Compound	Space group	System	observed	Functional	Remark	Result
Ti$_2$SrBaO$_6$	P4mm	uniaxially strained by +1.2% along [100]	-	PET-OMAD-S (machine-learned potential)	-	energy relative to the unstrained cell 1.215 meV/atom; uniaxial stress, positive in tension 2.689 GPa
SiGe	P3m1	+1% uniaxial strain along [0001]	-	PBEsol	-	lowest optical phonon at the zone centre (negative if imaginary) 63.31 cm⁻¹
ordered Hf$_{0.5}$Ti$_{0.5}$N	P4/mmm	-	-	LDA	-	lattice constant a 3.075 Å; lattice constant c 4.334 Å; density 10.30 g/cm³; mean distance to the nearest neighbour 2.167 Å
Ta$_2$LiAgO$_6$	Cmmm	P = 6 GPa	-	PBE	-	calculated smallest direct gap 1.495 eV
LiPF$_6$	R-3	biaxial ε$_∥$ = +2%, (0001) plane	-	PBE	-	volume 12 Å³ per atom
defect chalcopyrite Al$_2$HgS$_4$	-	-	-	SCAN	-	hole mass (harmonic mean over directions) 1.580 m_e
RuZrSr$_2$O$_6$	C2/m	+3% [100] uniaxial strain, lateral dimensions fixed	-	PBE	-	density of states within about 0.2 eV of the Fermi level 0.287 states/eV per atom; spin polarisation near the Fermi level -99.42 %; largest spin moment on one atom 1.103 μB; energy relative to the unstrained cell 8.837 meV/atom; uniaxial stress, positive in tension 7.108 GPa
B2PSb	P3m1	-	-	PBE+D3(BJ)	-	volume 14 Å³ per atom
NbLiSe$_3$	R-3c	-	-	PBE	doubtful	density of states within about 0.2 eV of the Fermi level 0.172 states/eV per atom
ordered Zr$_{0.75}$Ti$_{0.25}$O$_2$	I-42m	biaxial ε$_∥$ = +1%, (110) plane	-	rigid-ion Morse (force field)	-	energy relative to the unstrained cell 2.174 meV/atom; mean in-plane stress, positive in tension 3.028 GPa
Cd$_4$PTe$_2$Br	Pmm2	uniaxially strained by +0.8% along [100]	-	PBE	-	calculated smallest direct gap 0.335 eV
ZnSiN$_2$	R3m	biaxial ε$_∥$ = -2.4%, (0001) plane	-	PBEsol	-	strain normal to the (0001) plane 1.268 %
ordered GaSe$_{0.25}$S$_{0.75}$	P-3m1	P-3m1 ordering, 0% unlike pairs	-	PET-OMat-S+D3(BJ) (machine-learned potential)	-	formation energy -0.7 eV per atom
Al$_2$SbCl	P-6m2	-	-	rev-vdW-DF2	-	density 3.284 g/cm³; mean distance to the nearest neighbour 2.641 Å; lattice constant a 3.511 Å; lattice constant c 20.01 Å; mean distance from the Al site to its first shell of neighbours 3.059 Å
ordered Ga$_{0.5}$Al$_{0.5}$N	P3m1	uniaxially strained by +1% along [1-100]	-	PBEsol+D3	-	hole mass (harmonic mean over directions) 0.601 m_e
TaLi$_3$O$_4$	I4/mmm	-	TaLi3O4 (C2/c): volume 9.39 Å³/atom (diffraction)	SevenNet-0 (machine-learned potential)	-	volume 9 Å³ per atom
Ti$_2$WHfSi$_4$	Pm	-	-	PBE	-	volume 15 Å³ per atom
BaAs2V2O8	R-3	-	-	PBE+U	-	largest spin moment on one atom 2.620 μB
orthorhombic FeS$_2$	-	+1.6% [001] uniaxial strain, lateral dimensions fixed	-	r²SCAN	doubtful	electron effective mass 1.63 electron masses
MoSeS	P-3m1	-	-	PET-OMat-S+D3(BJ) (machine-learned potential)	-	volume 19 Å³ per atom
PbCoAg$_2$	Fm-3m	-	-	WC	not the ground state; doubtful: it includes the strain energy of another functional's geometry	formation energy 0.5 eV per atom
Zr$_2$La$_2$O$_7$	Fd-3m	-3% [110] uniaxial strain, lateral dimensions fixed	-	PBEsol	-	energy relative to the unstrained cell 12.59 meV/atom; uniaxial stress, positive in tension -9.409 GPa
TiYO3	P3m1	at 20 GPa	TiYO3 (orthorhombic GdFeO3-type perovskite, Pnma) at ambient pressure: saturation moment per atom 0.16 μB (single crystal, magnetometry)	LAK	-	magnetic moment 0.2 μB per atom
CdPbS$_2$	R3m	-	-	HSE06@PBE	-	calculated smallest direct gap 2.523 eV